DFT results

compound; space group; system; theory; volume per atom [Å^3/atom]; expt.
wurtzite MgSe; P63mc; -; PET-OMat-S+D3(BJ) (machine-learned potential); 25.9; -
hcp cadmium; -; -; PET-OMAD-S (machine-learned potential); 21.0; volume = 21.59 Å³/atom (diffraction)
rock salt hafnium carbide; Fm-3m; +1.5% [001] uniaxial strain; PET-OMAD-S (machine-learned potential); 12.4; -
CsCl-type GaCo; -; -; LDA; 11.1; volume = 11.98 Å³/atom (diffraction)